formula; symmetry; case; functional; remark; result; measured
TiSn3S6Se2; C2; Te substituting for Se, 1 in 4; r2SCAN; -; "lattice constant a 12.71 Å; b 7.414 Å; c lattice constant 7.470 Å; mean dopant–neighbour distance over the 3 closest atoms 2.876 Å; relative variation of the volume per atom 1.795 %"; -
orthorhombic CuYMg4; Cmmm; Cd substituting for Mg (site 2 of 6), 1 out of 32; r2SCAN; -; "lattice constant a 13.44 Å; b 20.07 Å; c lattice constant 3.910 Å; mean dopant–neighbour distance over the 12 closest atoms 3.211 Å; relative variation of the volume per atom -0.263 %"; -
VSi2; I4/mmm; Sn substituting for Si, 1 in 18; r2SCAN; -; "lattice constant a 3.151 Å; c lattice constant 7.827 Å; mean dopant–neighbour distance over the 10 closest atoms 2.660 Å; relative variation of the volume per atom 3.136 %"; -
tetragonal InRh2Nb2Sb; I-42d; -; r2SCAN; -; "lattice constant a 6.162 Å; c lattice constant 12.35 Å"; -
orthorhombic Ga4CoBa; Pmma; Cu substituting for Co, 1 out of 4; r2SCAN; -; "lattice constant a 7.746 Å; b 4.023 Å; c lattice constant 7.818 Å; mean dopant–neighbour distance over the 8 closest atoms 2.573 Å; relative variation of the volume per atom 1.149 %"; -
Th3P4-type Np3As4; I-43d; Sb substituting for As, 1 out of 16; PBEsol; -; "lattice constant a 8.395 Å; mean dopant–neighbour distance over the 9 closest atoms 3.047 Å; relative variation of the volume per atom 1.494 %"; -
orthorhombic Au5Mo; Amm2; -; r2SCAN; -; "lattice constant a 4.866 Å; b 8.566 Å; c lattice constant 4.954 Å; mass density 17.38 g/cc; ⟨dNN⟩ 2.808 Å; average nearest-neighbor distance around Mo (CN = 12) 2.884 Å"; -
B1 calcia; -; As substituting for O, 1 out of 16; r2SCAN; -; "lattice constant a 4.889 Å; mean dopant–neighbour distance over the 6 closest atoms 2.650 Å; relative variation of the volume per atom 5.993 %"; -
rhombohedral Ga4Au3AgO8; R-3m; -; HSE06; -; "lattice constant a 6.018 Å; c lattice constant 18.44 Å; mass density 9.523 g/cc; ⟨dNN⟩ 2.007 Å; average nearest-neighbor distance around Au (CN = 2) 2.061 Å"; -
rhombohedral Ca6Sr; R-3; -; PBEsol; -; "lattice constant a 16.36 Å; c lattice constant 3.785 Å; mass density 1.864 g/cc; ⟨dNN⟩ 3.741 Å; average nearest-neighbor distance around Sr (CN = 8) 3.834 Å"; -
CrVMoO7; P-1; -; HSE06; -; "lattice constant a 5.524 Å; b 6.613 Å; c lattice constant 7.847 Å"; a = 5.527, b = 6.582, c = 7.865 Å (single crystal, 153 K, single-crystal X-ray diffraction, on the paper's own axes)
triclinic AlAg2AsS4; P1; P substituting for As, 1 out of 4; PBEsol; doubtful: the cells may differ in a second way, such as a distortion that only some of them made, so their differences needn't come from the stated change; "lattice constant a 4.923 Å; b 6.127 Å; c lattice constant 6.385 Å; mean dopant–neighbour distance over the 4 closest atoms 2.366 Å; relative variation of the volume per atom -0.136 %"; -